Q: What does DFT (r2SCAN) give for Ca5RhAu4 (space group P4/mmm) (remark: metallic, and in good metals electrons carry most of the heat)?
A: The bulk over shear modulus is 2.39, the longitudinal sound speed is 3.39 km/s, the transverse sound speed is 1.76 km/s, the mean sound speed is 1.96 km/s, the Debye temperature is 207 K and the minimum lattice thermal conductivity is 0.48 W/(m K).

Task: estimate the DFT (r2SCAN) result for W3PdB3 (space group Cmcm) (remark: metallic, and in good metals electrons carry most of the heat).
Answer: bulk over shear modulus 1.89, longitudinal sound speed 6.09 km/s, transverse sound speed 3.39 km/s, mean sound speed 3.78 km/s, Debye temperature 505 K and minimum lattice thermal conductivity 1.4 W/(m K)

Q: What does DFT (r2SCAN) give for NaSb5O8 (space group P-1)?
A: The bulk over shear modulus is 1.46, the longitudinal sound speed is 2.95 km/s, the transverse sound speed is 1.76 km/s, the mean sound speed is 1.95 km/s, the Debye temperature is 224 K and the minimum lattice thermal conductivity is 0.54 W/(m K).

Task: estimate the DFT (r2SCAN) result for LaPt2Al5 (space group Immm) (remark: metallic, and in good metals electrons carry most of the heat).
Answer: bulk over shear modulus 1.79, longitudinal sound speed 5.05 km/s, transverse sound speed 2.86 km/s, mean sound speed 3.18 km/s, Debye temperature 357 K and minimum lattice thermal conductivity 0.85 W/(m K)

Q: What does r2SCAN+rVV10 give for BaFe2Se3 (space group Pm)?
A: The bulk over shear modulus is 2.28, the longitudinal sound speed is 3.34 km/s, the transverse sound speed is 1.76 km/s, the mean sound speed is 1.97 km/s, the Debye temperature is 201 K and the minimum lattice thermal conductivity is 0.45 W/(m K).
Experimentally, BaFe2Se3 (Pnma) has a Debye temperature of 183 K (polycrystal, calorimetric, T^3 term of a T^3 + T^5 fit to low-temperature heat capacity).

Task: estimate the DFT (r2SCAN) result for CeUSbN2 (space group I4mm) (remark: metallic, and in good metals electrons carry most of the heat).
Answer: bulk over shear modulus 1.77, longitudinal sound speed 4.04 km/s, transverse sound speed 2.30 km/s, mean sound speed 2.55 km/s, Debye temperature 283 K and minimum lattice thermal conductivity 0.67 W/(m K)

Q: What does DFT (r2SCAN) give for LaSc2Pt4Al (space group R-3m) (remark: metallic, and in good metals electrons carry most of the heat)?
A: The bulk over shear modulus is 3.24, the longitudinal sound speed is 3.70 km/s, the transverse sound speed is 1.73 km/s, the mean sound speed is 1.95 km/s, the Debye temperature is 216 K and the minimum lattice thermal conductivity is 0.55 W/(m K).

Task: estimate the r2SCAN+rVV10 result for Ca2CuAl (space group R3m) (remark: metallic, and in good metals electrons carry most of the heat).
Answer: bulk over shear modulus 2.33, longitudinal sound speed 4.11 km/s, transverse sound speed 2.15 km/s, mean sound speed 2.40 km/s, Debye temperature 234 K and minimum lattice thermal conductivity 0.50 W/(m K)

Task: estimate the DFT (r2SCAN) result for K2BiMoO4(PO4) (space group Ibca).
Answer: bulk over shear modulus 2.74, longitudinal sound speed 4.36 km/s, transverse sound speed 2.16 km/s, mean sound speed 2.42 km/s, Debye temperature 282 K and minimum lattice thermal conductivity 0.74 W/(m K)

Q: What does DFT (r2SCAN) give for SrCaTi2O6 (space group Cmcm)?
A: The bulk over shear modulus is 1.72, the longitudinal sound speed is 8.54 km/s, the transverse sound speed is 4.89 km/s, the mean sound speed is 5.43 km/s, the Debye temperature is 715 K and the minimum lattice thermal conductivity is 2.0 W/(m K).

Task: estimate the r2SCAN+rVV10 result for CuGaGeTe4 (space group I-4).
Answer: bulk over shear modulus 1.64, longitudinal sound speed 3.49 km/s, transverse sound speed 2.03 km/s, mean sound speed 2.25 km/s, Debye temperature 218 K and minimum lattice thermal conductivity 0.45 W/(m K)

Q: What does DFT (r2SCAN) give for YCu2Si (space group Cmcm) (remark: metallic, and in good metals electrons carry most of the heat)?
A: The bulk over shear modulus is 2.50, the longitudinal sound speed is 5.12 km/s, the transverse sound speed is 2.62 km/s, the mean sound speed is 2.93 km/s, the Debye temperature is 345 K and the minimum lattice thermal conductivity is 0.90 W/(m K).

Task: estimate the r2SCAN+rVV10 result for P4S6 (space group P21/m).
Answer: bulk over shear modulus 1.71, longitudinal sound speed 3.14 km/s, transverse sound speed 1.80 km/s, mean sound speed 2.00 km/s, Debye temperature 208 K and minimum lattice thermal conductivity 0.46 W/(m K)

Task: estimate the r2SCAN+U result for RbAg2FeV2O8 (space group P-3).
Answer: bulk over shear modulus 2.72, longitudinal sound speed 5.30 km/s, transverse sound speed 2.63 km/s, mean sound speed 2.95 km/s, Debye temperature 367 K and minimum lattice thermal conductivity 1.0 W/(m K)

Q: What does DFT (r2SCAN) give for ordered Hf0.5Zr0.5Si (space group Pmn21) (remark: metallic, and in good metals electrons carry most of the heat)?
A: The bulk over shear modulus is 1.52, the longitudinal sound speed is 6.08 km/s, the transverse sound speed is 3.60 km/s, the mean sound speed is 3.98 km/s, the Debye temperature is 459 K and the minimum lattice thermal conductivity is 1.1 W/(m K).

Task: estimate the r2SCAN+rVV10 result for BaPt(CN)4·4H2O (space group C2/c).
Answer: bulk over shear modulus 2.94, longitudinal sound speed 3.61 km/s, transverse sound speed 1.75 km/s, mean sound speed 1.96 km/s, Debye temperature 259 K and minimum lattice thermal conductivity 0.78 W/(m K)

Task: estimate the r2SCAN+rVV10 result for Mg2Ga2S5 (space group P-3m1).
Answer: bulk over shear modulus 1.73, longitudinal sound speed 5.08 km/s, transverse sound speed 2.90 km/s, mean sound speed 3.23 km/s, Debye temperature 354 K and minimum lattice thermal conductivity 0.82 W/(m K)

Q: What does DFT (r2SCAN) give for Ca2PdO3 (space group Immm)?
A: The bulk over shear modulus is 1.88, the longitudinal sound speed is 6.56 km/s, the transverse sound speed is 3.66 km/s, the mean sound speed is 4.08 km/s, the Debye temperature is 515 K and the minimum lattice thermal conductivity is 1.4 W/(m K).

Task: estimate the DFT (r2SCAN) result for NiAuSb4 (space group P21/c) (remark: metallic, and in good metals electrons carry most of the heat).
Answer: bulk over shear modulus 1.96, longitudinal sound speed 4.06 km/s, transverse sound speed 2.24 km/s, mean sound speed 2.49 km/s, Debye temperature 262 K and minimum lattice thermal conductivity 0.59 W/(m K)

Task: estimate the DFT (r2SCAN) result for Ag3VS4 (space group Pmn21).
Answer: bulk over shear modulus 5.43, longitudinal sound speed 3.90 km/s, transverse sound speed 1.50 km/s, mean sound speed 1.70 km/s, Debye temperature 180 K and minimum lattice thermal conductivity 0.49 W/(m K)

Task: estimate the DFT (r2SCAN) result for SrSi6N8 (space group Imm2).
Answer: bulk over shear modulus 1.48, longitudinal sound speed 9.41 km/s, transverse sound speed 5.61 km/s, mean sound speed 6.21 km/s, Debye temperature 814 K and minimum lattice thermal conductivity 2.2 W/(m K)

Task: estimate the r2SCAN+rVV10 result for CaSb2S4 (space group C2).
Answer: bulk over shear modulus 3.12, longitudinal sound speed 3.31 km/s, transverse sound speed 1.57 km/s, mean sound speed 1.77 km/s, Debye temperature 179 K and minimum lattice thermal conductivity 0.42 W/(m K)

Q: What does r2SCAN+rVV10 give for 1T-MnSe2 (remark: metallic, and in good metals electrons carry most of the heat)?
A: The bulk over shear modulus is 1.88, the longitudinal sound speed is 3.44 km/s, the transverse sound speed is 1.92 km/s, the mean sound speed is 2.14 km/s, the Debye temperature is 231 K and the minimum lattice thermal conductivity is 0.54 W/(m K).

Q: What does DFT (r2SCAN) give for Ba2Rh3IrGe4 (space group P-4m2) (remark: metallic, and in good metals electrons carry most of the heat)?
A: The bulk over shear modulus is 1.60, the longitudinal sound speed is 4.02 km/s, the transverse sound speed is 2.34 km/s, the mean sound speed is 2.60 km/s, the Debye temperature is 279 K and the minimum lattice thermal conductivity is 0.63 W/(m K).